Co2As (P-62m): calculated and measured properties

Volume
- measured: 12.40 Å³/atom (diffraction)
- calculated, r2SCAN: 12.11 Å³/atom